According to r2SCANh, B2 AuEr has a lattice parameter along the a axis of 3.534 Å. In experiments on it, a = 3.527 Å (diffraction). At the r2SCAN+D3 level, Au<sub>2</sub>Ho (I4/mmm) shows a lattice parameter along the a axis of 3.674 Å and a length of lattice vector c of 8.921 Å. Measurements on it find a = 3.676, c = 8.934 Å (CaC2 type).